Crystal; Symmetry; Functional; Result; measured
YScSi3; Cmcm; DFT-r2SCAN; formation energy from the elements -0.69 eV per atom; -
potassium niobium molybdenum oxide K2Nb2MoO9; P-1; DFT-r2SCAN; formation energy from the elements -2.55 eV per atom; -
rubidium metasilicate; Cmcm; DFT-PBE; formation energy from the elements -2.25 eV per atom; Rb2SiO3 (phase not stated): formation enthalpy -366.38 kcal/mol (298 K)
SiAs2; P3m1; r2SCAN+rVV10; net magnetization 0.00 μB/atom; -
zinc perrhenate; P-3m1; r2SCAN+rVV10; cell volume per atom 15.4 Å^3/atom; -
thorium manganese silicide ThMn2Si2; I4/mmm; r2SCAN+rVV10; net magnetization 0.00 μB/atom; -
CsKSe; P63/mmc; r2SCAN+rVV10; cell volume per atom 35.1 Å^3/atom; -
cesium manganese selenide Cs2MnSe4; I-42d; DFT-r2SCAN; cell volume per atom 36.2 Å^3/atom; -
Pt-Cu-Al compound Pt4Cu3Al; I4/mmm; DFT-r2SCAN; "ρ 15.24 g/cm^3; cohesive energy Ec 5.21 eV per atom; N(EF) 0.37 per eV per atom"; -
thallium tantalum oxide TlTaO3; R3m; DFT-r2SCAN; computed minimum vertical gap between the valence and conduction bands 1.68 eV; -
BaMg2Pt; Cmcm; DFT-PBE; cell volume per atom 27.1 Å^3/atom; -
K-Na-Bi compound KNa2Bi; Fm-3m; DFT-r2SCAN; formation energy from the elements -0.53 eV per atom; -
orthorhombic distrontium silicide; Pnma; DFT-PBE; formation energy from the elements -0.37 eV per atom; formation enthalpy -119.1 kJ/mol (powder, 298 K, Knudsen effusion mass spectrometry and weight loss)
barium cadmium beryllium telluride Ba2CdBeTe4; I-42m; r2SCAN+rVV10; formation energy from the elements -1.20 eV per atom; -
hexagonal caesium cadmium bromide; -; DFT-HSE06; cell volume per atom 36.7 Å^3/atom; CsCdBr3 (P63mc): volume 34.87 Å³/atom (293 K, diffraction)
potassium titanium fluoride KTiF5; Imm2; DFT-r2SCAN; "ρ 2.42 g/cm^3; cohesive energy Ec 4.98 eV per atom"; -
C15 LaNi2; Fd-3m; DFT-PBE; formation energy from the elements -0.31 eV per atom; LaNi2 (phase not stated): formation enthalpy -59.9 kJ/mol
RbAgO2; Cmcm; r2SCANh; "computed minimum vertical gap between the valence and conduction bands 2.79 eV; ρ 4.45 g/cm^3; energy above the lowest-energy combination of other phases 11 meV atom⁻¹"; -
K3GaF4; R3m; r2SCAN+rVV10; formation energy from the elements -2.69 eV per atom; -
iron nickel silicide FeNiSi; Pnma; DFT-r2SCAN; "largest site-resolved magnetic moment 2.32 Bohr magnetons; μ0M 0.00 T; Fermi-level spin polarization magnitude 0.0 %; energetic preference for ferromagnetism over the lowest-lying alternative ordering -18 meV per magnetic atom"; -
KBF4; R3m; DFT-r2SCAN; net magnetization 0.00 μB/atom; -
Heusler Ir2MnAl; -; DFT-r2SCAN; formation energy from the elements -0.75 eV per atom; -
Na2CrTe2; C2/m; r2SCAN+rVV10; "ρ 4.12 g/cm^3; energy above the lowest-energy combination of other phases 112 meV atom⁻¹; cohesive energy Ec 2.94 eV per atom"; -
potassium sodium indium hydride K2NaInH6; Fm-3m; r2SCANh; "computed minimum vertical gap between the valence and conduction bands 2.73 eV; ρ 2.50 g/cm^3; energy above the lowest-energy combination of other phases 17 meV atom⁻¹"; -